Sr2Ta2O7 (space group C2/m), chlorine replacing oxygen (3-fold site), on 1 of 21 sublattice sites by r²SCAN (remark: doubtful: differences from other cells or methods may come from unequal k-meshes, smearings or other settings) => largest local magnetic moment (spin contribution) 0.233 μ_B
FePtMn6 (space group P-6m2) by PBEsol => formation energy -0.10 eV/atom
TiSn4S8Se2 (space group C2/m), 2D slab, N = 2 layers by HSE06+D3(BJ) => EA 5.61 eV
Zr3C2N, (10-10) film, about 8 Å thick ({211} on the underlying cubic axes) by HSE06 => work function φ 4.14 eV
BaPd6Ge4 (space group P-6m2), Sn substituting for Ge (9-fold site), 1 in 12 by optB88-vdW (remark: doubtful: it includes the strain energy of another functional's geometry) => ΔE_sub 0.27 eV
(001)-oriented Y2HfP3 surface (space group I4/mmm), d_slab = 16.3 Å by HSE03 => theoretical VBM–CBM gap 0.00 eV
RbKAuSb (space group Amm2), lead replacing gold, on 1 of 8 sublattice sites by r²SCAN => net spin magnetic moment per cell 1 μ_B, largest local magnetic moment (spin contribution) 0.252 μ_B
In4Al4P6SbAs (space group Cm) by r²SCAN => D_calc 4.056 g cm⁻³, mean nearest-neighbor separation 2.461 angstrom, lattice parameter a 27.02 angstrom, lattice parameter b 4.084 angstrom, unit-cell edge length c 7.073 angstrom, conventional unit-cell parameter β 94.98 deg
CaMg2Zn9 (space group C2/m) by BEEF-vdW => density of electronic states g(E) within roughly 0.4 eV on either side of the Fermi level 0.295 states/eV per atom
4H-Ag (space group P63/mmc) by PET-MAD-S 1.6 (machine-learned potential) => atomic volume 17.5 Å3/atom; vs expt.: volume = 18.04 Å³/atom (diffraction)
(100)-oriented BiF3 surface (space group Pnma), d_slab = 16.3 Å by AM05 => ionization potential (IP) 7.10 eV
K3RbLi4Te4 (space group I4mm) by r²SCAN => G_H 12.15 GPa, E_Hill 30.44 GPa, mixing energy relative to RbLiTe and KLiTe in the P4/nmm structure 2.534 meV per atom, Poisson's ratio ν_H in the Hill approximation 0.252, aggregate compressional wave velocity V_P 3.317 km s⁻¹, polycrystalline transverse sound velocity 1.909 km s⁻¹